We ran DFT-PBEsol on ordered Zr0.5Ti0.5C (P4/mmm) (periodic 1/1 multilayer) and found that its intrinsic resistivity at 300 K is 20.8 μΩ-cm.
When B1 niobium monocarbide (biaxial ε_∥ = +2%, (001) plane) is calculated with DFT-PBE, the density of states within about 0.2 eV of the Fermi energy is 0.387 states/eV per atom, the Fermi velocity averaged over the Fermi surface is 7.783 10⁵ m/s, the polarization-averaged intraband plasma energy is 7.257 eV, the ω_p (basal plane) is 7.214 eV, the c-axis Drude plasma frequency is 7.342 eV and the directionally averaged resistivity–mean free path product is 7.349 10⁻¹⁶ Ω m².
We ran PET-OMAD-S (machine-learned potential) on ReB2-type osmium diboride and found that its Voigt–Reuss–Hill shear modulus is 170.6 GPa, its polycrystalline Young's modulus (Hill) is 431.3 GPa, its elastic constant C11 is 434.6 GPa, its elastic constant C12 is 165.8 GPa, its elastic constant C13 is 218.7 GPa and its elastic constant C33 is 791.6 GPa. Experiment gives OsB2 (Pmmn) a Young's modulus of 410 GPa.
When potassium tetrabromoplatinate (P4/mmm) is calculated with LAK, the m_e* is 0.65 m₀.
When rock salt magnesium sulphide is calculated with DFT-PBEsol, the average lattice thermal conductivity at 300 K is 18.19 W/m·K and the average lattice thermal conductivity of the isotopically pure crystal at 300 K is 19.14 W/m·K.
We ran DFT (LDA) on magnesite (magnesium carbonate) (biaxial ε_∥ = +1.6%, (10-10) plane) and found that its ΔE vs. the undeformed cell is 3.268 meV per atom and its ⟨σ_∥⟩ (tension positive) is 3.487 GPa.
We ran WC+SOC on TiAl2Ru3 (P4/mmm) and found that its density of states within about 0.2 eV of the Fermi energy is 0.663 states/eV per atom.
We ran PET-MAD-S 1.6 (machine-learned potential) on TiHfCAs (P3m1) and found that its Voigt–Reuss–Hill shear modulus is 82.46 GPa, its polycrystalline Young's modulus (Hill) is 208.4 GPa, its elastic constant C11 is 245.0 GPa, its elastic constant C12 is 62.68 GPa, its elastic constant C13 is 105.9 GPa and its elastic constant C33 is 304.3 GPa.
When BaLi5 (P6/mmm) is calculated with MACE-MPA-0 (machine-learned potential), the min. optical phonon freq. at Γ (imag. as negative) is 77.49 cm⁻¹.
We ran DFT (r2SCAN) on FeAs2 (Pnnm) and found that its atomic volume is 15.0 Å³ per atom. When it is measured, the volume is 15.24 Å³/atom (diffraction).
We ran DFT-PBEsol on Li2MgPb (Fm-3m) and found that its cell length a is 6.739 Å, its density ρ is 5.325 g cm⁻³ and its average nearest-neighbor distance is 2.918 Å. Measurements on it find a = 6.781 Å (diffraction).
When RuNiSi4 (P4/mmm) is calculated with DFT (r2SCAN), the formation energy per atom is -0.35 eV atom⁻¹.